DFT results

formula & space group & case & functional & remark & result & experimental value \\
\hline
Ga2AlAs3 & Imm2, #44 & - & HSE06@PBE & - & theoretical width of the largest electronic gap close to E_F 1.347 eV; theoretical ε(lowest unoccupied) − ε(highest occupied) 1.347 eV & - \\
ordered Si0.625Ge0.375 & P-43m, #215 & - & revPBE & - & bulk elastic modulus 75 GPa & - \\
ordered Sn0.5Ge0.5O2(1 1 0) slab & I41md, #109 & 9.4 Å thick film & HSE06@PBE & - & ionization potential (IP) 9.34 eV & - \\
chalcopyrite silver gallium sulfide(1 1 0) slab & - & 4.1 Å thick film & vdW-DF & doubtful: it includes the strain energy of another functional's geometry & surface energy 0.40 J m⁻² & - \\
Al2CS(11-20) slab & R3m, #160 & 13.8 Å thick film & DFT-LDA & - & EA 4.17 eV & - \\
L10 NiFe(1 1 0) slab & P4/mmm, #123 & 10.7 Å thick film & rVV10 & doubtful: it includes the strain energy of another functional's geometry & surface energy 2.59 J m⁻² & - \\
wurtzite gallium arsenide(11-20) slab & - & 4.1 Å thick film & RPBE & doubtful: it includes the strain energy of another functional's geometry & surface energy 0.35 J m⁻² & GaAs (zinc-blende, F-43m): surface energy = 0.86 J/m² ((110) face) \\
Ge2CSi7 & P1, #1 & - & r2SCAN meta-GGA & - & theoretical bandgap 0.00 eV & - \\
CdO (cadmium oxide) & F-43m, #216 & (1 1 0) slab, 7.2 Å thick film & GGA-PBEsol & - & surface energy 0.80 J m⁻² & CdO (Fm-3m): mean surface energy = 0.5 J/m² (rough surface enthalpy from heat of dissolution of powder, heat of solution calorimetry) \\
In2PO5 & P-1, #2 & - & GGA-PBE & - & enthalpy of formation -1.83 eV/atom & - \\
PbSn4Se5(1 1 0) slab & I4/mmm, #139 & 6.0 Å thick film & GGA-PBEsol & - & mean nearest-neighbor separation 2.740 angstrom; vertical distance between the film's topmost and bottommost nuclei 2.885 angstrom; minimum interatomic distance 2.720 angstrom & - \\
Cs2HfI6 (cesium hafnium iodide) & Fm-3m, #225 & neutral Va(Hf) center, 36-atom supercell, referenced to the pure elements & PET-OMat-S (machine-learned potential) & - & formation energy 6.81 eV & - \\
Nb2O5 (niobium pentoxide) & Pmmn, #59 & (0 1 0) slab, 19.5 Å thick film & HSE06@PBE & - & theoretical minimum direct band gap 3.888 eV & bulk Nb2O5 (orthorhombic, Pbam): band gap = 3.5 eV \\
hafnium nickel tin half-Heusler(1 1 0) slab & - & 6.5 Å thick film & r2SCAN meta-GGA & - & E_vac − E_F 4.37 eV & - \\
Zn3SSeTe & P3m1, #156 & Sb(Se) center, sublattice concentration 1/4 & GGA-PBE & - & unit cell dimension a 4.106 angstrom; unit-cell edge length c 10.18 angstrom; avg. dopant–NN distance (4 neighbors) 2.579 angstrom; relative change in volume per atom 1.879 % & - \\
BaSrHfTiO6 & F-43m & - & GGA-PBE & - & elastic-constant Debye temperature T_D 534.5 K & - \\
Sc2AlN3 & P-3m1, #164 & - & GGA-PBEsol & - & mean atomic volume 10.2 Å^3/atom & - \\
Ta3Nb3V2N8 & P3m1, #156 & B(N) center (site 7 of 8), doped with 12.5% boron & GGA-PBEsol & - & electronic DOS in a window of about ±0.4 eV centered on the Fermi energy 0.274 states/eV per atom & - \\
TiTaSi4(0 1 0) slab & Amm2, #38 & 3.5 Å thick film & GGA-PBE & - & electronic DOS in a window of about ±0.2 eV centered on the Fermi energy 0.957 states/eV per atom & - \\
Hf2TaNbTi4O16 & Imm2, #44 & - & r2SCAN meta-GGA & doubtful & electronic DOS in a window of about ±0.4 eV centered on the Fermi energy 0.251 states/eV per atom; spin polarisation near the Fermi level 71.72 % & - \\
Sb2Se3 & Pnma & - & PBE+D3 & doubtful: it includes the strain energy of another functional's geometry & enthalpy of formation -0.26 eV/atom & formation enthalpy = -127.6 kJ/mol (orthorhombic, 298 K) \\
Fe3Sn & P63/mmc, #194 & - & GGA-PBE & - & net spin moment 1.65 μB per atom & saturation moment per atom = 1.7 μB (single crystal, 2 K, SQUID magnetometry) \\
alpha-cristobalite silica & P41212, #92 & - & GGA-PBE & - & unit cell dimension a 5.083 angstrom; unit-cell edge length c 7.098 angstrom & a = 4.96, c = 6.94 Å (α-cristobalite) \\
CoNiSi2(1 1 0) slab & Pmc21, #26 & 8.2 Å thick film & GGA-PBE & doubtful: it includes the strain energy of another functional's geometry & surface energy 1.78 J m⁻² & - \\